Computed values

At the DFT (PBEsol) level, hafnium titanium niobium nitride (Hf2Ti3NbN6) (P-3m1) shows a heat of formation of -1.8 eV per atom. According to r2SCAN meta-GGA, L12 ZrRh3 (Pm-3m) (+3.6% biaxial strain in the (111) plane) has a unit-cell parameter a of 3.997 Å, a mass per unit volume of 10.42 g/cc, a mean nearest-neighbour distance of 2.773 Å, a shortest center-to-vertex distance in the Zr coordination polyhedron of 2.773 Å, a maximum first-shell bond length around zirconium of 2.878 Å and a perpendicular strain ε_⊥ along the (111) normal of -2.121 %. When unstrained ZrRh3 (Pm-3m) is measured, a = 3.92 Å (diffraction). According to DFT (PBEsol), As3B4In2Sb3 (P3m1) has a heat of formation of 0.3 eV per atom. At the DFT (PBEsol) level, barium silver vanadium sulfide (BaAg2VS4) (I222) shows a DOS within ~0.2 eV of E_F of 0.438 states/eV per atom, a spin polarisation in the vicinity of the Fermi level of 97.69 % and a largest atomic spin magnetic moment of 0.907 μ_B. According to MGGAC, SbAlNP (P2221) has a DOS within ~0.2 eV of E_F of 0.108 states/eV per atom. According to r2SCAN meta-GGA, titanium palladium germanide (TiPdGe) (P-62m) has a unit-cell parameter a of 6.594 Å, a cell parameter along the c axis of 3.716 Å, a mass per unit volume of 8.080 g/cc and a mean nearest-neighbour distance of 2.562 Å. As measured, it has a = 6.603, c = 3.7 Å (293 K, diffraction). According to HISS, CdPbSSe (P63mc) (on the lattice of HgCdSSe) has a calculated E_gap of 1.5 eV. According to mBEEF, CdIn2N4Si (I-42m) (at 15 GPa) has a calculated E_gap of 1.1 eV. According to HSE06 hybrid DFT, CGeSi (P-3m1) has a mean atomic volume of 15 Å^3/atom. According to PBEsol+D3(BJ), AlGaSe5 (I-4) has a lowest optical phonon frequency at Γ (imaginary shown as negative) of 85.52 cm-1, an orientationally averaged electronic relative permittivity ε_r,∞ of 12.13, a long-wavelength refractive index n_∞ averaged over polarisation directions of 3.482 and a n_e − n_o of -0.824. At the r2SCAN meta-GGA level, Cl2F4HfRb2 (C2/m) shows a mean atomic volume of 22 Å^3/atom. At the PET-MAD-S 1.6 (machine-learned potential) level, potassium lithium phosphide (K2LiP) (R3m) (remark: doubtful: it relaxed to a cell whose proportions differ from the given one's by over 8%; without LO-TO splitting) shows a highest phonon wavenumber at q = 0 (without LO–TO splitting) of 308 cm-1. According to r2SCAN meta-GGA, barium strontium iron sulfide (BaSrFe2S6) (Fm-3m) has a DOS within ~0.2 eV of E_F of 0.522 states/eV per atom, a spin polarisation in the vicinity of the Fermi level of -31.64 % and a largest atomic spin magnetic moment of 3.309 μ_B. At the MS-PBEl level, Cu3VS2Te2 (Cmm2) (remark: doubtful: it includes the strain energy of another functional's geometry) shows a heat of formation of -0.4 eV per atom. According to HSE06 hybrid DFT, SrCuGe3 (I4mm) has a calculated E_gap of 0.0 eV. At the HSE06 hybrid DFT level, scandium lithium copper oxide (Sc2LiCuO4) (R-3m) (2 + 2 superlattice) shows a calculated E_gap of 3.5 eV.